DFT (PBEsol) run on AgInC4N4 (P-43m), at 3 GPa finished: low-frequency dielectric constant = 3.4
SevenNet-l3i5 (machine-learned potential) run on zinc scandium oxide (ZnSc2O) (R3m) finished: lowest zone-centre optic mode frequency (negative when imaginary) = 119.2 cm^-1
DFT (r2SCAN) run on scheelite-type ScVO4 (I41/a) finished: calculated smallest direct gap = 2.774 eV; vs expt.: ScVO4 (I41/amd): optical gap 3.49 eV (77 K, lowest band of the luminescence excitation spectrum)
PET-MAD-S 1.6 (machine-learned potential) run on Na3TaSe2Po2 (Fmm2) finished: volume = 30.3 Å^3/atom
AM05 run on tantalum oxide (Ta2O5) (C2/m), (100) in-plane biaxial strain of +2% finished: calculated smallest direct gap = 3.217 eV; vs expt.: unstrained Ta2O5 (Amm2): band gap 4.0 eV (powder, diffuse reflectance)
PET-OMat-S (machine-learned potential) run on copper tin germanide (Cu10SnGe) (C2/m), at a pressure of 3 GPa (remark: without LO-TO splitting) finished: highest phonon wavenumber at q = 0 (without LO–TO splitting) = 241 cm^-1
hybrid DFT (HSE06) run on barium indium oxide (Ba2InO4) (I4/mmm) finished: calculated bandgap = 0.00 eV
DFT (r2SCAN) run on Zn4SSe2Te (Cm) finished: electron band mass = 0.14 mₑ
DFT (r2SCAN) run on Ge2AlTaO6 (Pmm2) finished: E_form = -2.24 eV atom⁻¹
DFT (r2SCAN) run on Ni2MoWGe4Si4 (C222) finished: E_form = 0.21 eV atom⁻¹
QSGW run on w-BN (P63mc), ε_[11-20] = -1.5%, uniaxial finished: calculated smallest direct gap = 11.05 eV; vs expt.: BN (hexagonal (layered), P63/mmc): smallest direct gap 6.42 eV (film, 300 K, photocurrent excitation spectroscopy)
DFT (PBEsol) run on Li4NCl (R-3m) finished: lowest zone-centre optic mode frequency (negative when imaginary) = 137.6 cm^-1, direction-averaged lattice contribution to the thermal conductivity at 300 K = 3.205 W/mK, lattice thermal conductivity κ⊥ (normal to c) at 300 K = 3.488 W/mK, lattice thermal conductivity κL along c at 300 K = 2.638 W/mK, average lattice thermal conductivity of the isotopically pure crystal at 300 K = 3.241 W/mK
hybrid DFT (HSE06) run on TiWGeSi3 (C2) finished: density of states within about 0.2 eV of the Fermi energy = 0.224 states/eV per atom
hybrid DFT (HSE06) run on TeO2 (Fdd2) (remark: doubtful: it relaxed to a cell whose proportions differ from the given one's by over 8%) finished: calculated bandgap = 4.46 eV; vs expt.: TeO2 (amorphous): optical gap 3.37 eV
PET-OMAD-S (machine-learned potential) run on Pb4S3Se (R3m) finished: lowest zone-centre optic mode frequency (negative when imaginary) = 38.11 cm^-1
DFT (PBEsol) run on Ga2Al (C2/m) finished: resistivity ρ at 300 K = 7.3 μΩ cm
r2SCAN-L run on Ta3Rh (Pm-3n) finished: volume = 17.2 Å^3/atom
r2SCAN+D3(BJ) run on Hf4S5Te3 (Pm), ε_[100] = -0.8%, uniaxial finished: density of states within about 0.4 eV of the Fermi energy = 0.112 states/eV per atom, strain energy per atom = 0.577 meV/atom, uniaxial stress σ (positive in tension) = -0.878 GPa
TPSS run on silver thallium tantalum oxide (AgTl2TaO4) (Cm), at the lattice parameters of KTl2TaO4 finished: calculated smallest direct gap = 2.838 eV
DFT (r2SCAN) run on cubic RbMgCl3, (110) in-plane biaxial strain of -0.5% finished: volume = 24.9 Å^3/atom; vs expt.: unstrained RbMgCl3 (P63/mmc): volume 25.54 Å³/atom (diffraction)
DFT (PBEsol) run on Hf2ZrN2 (R-3m) finished: elastic constant C33 = 393.9 GPa, elastic constant C44 = 123.4 GPa, direction-averaged Drude plasma frequency = 3.136 eV, ab-plane unscreened plasma frequency = 2.724 eV, unscreened plasma frequency along c = 3.830 eV, (ρλ)_avg over directions = 21.21 10⁻¹⁶ Ω m²
SevenNet-0 (machine-learned potential) run on calcium nickel phosphide (CaNi2P4) (I4/mmm) finished: GH = 16.48 GPa, VRH-averaged elastic modulus E = 47.04 GPa, elastic constant C11 = 142.0 GPa, elastic constant C12 = 103.8 GPa, elastic constant C13 = 88.21 GPa, elastic constant C33 = 132.9 GPa
DFT (r2SCAN) run on CuAgB2S4 (I-4), biaxially strained by +2.4% in the (100) plane, cell otherwise fixed finished: strain energy per atom = 12.34 meV/atom, half-trace of the in-plane stress tensor (compression negative) = 5.170 GPa
hybrid DFT (HSE06) run on copper aluminum selenide (CuAlSe2) (P42/m), (001) in-plane biaxial strain of +0.75% finished: volume = 29.2 Å^3/atom; vs expt.: unstrained CuAlSe2 (I-42d): volume 21.54 Å³/atom (diffraction)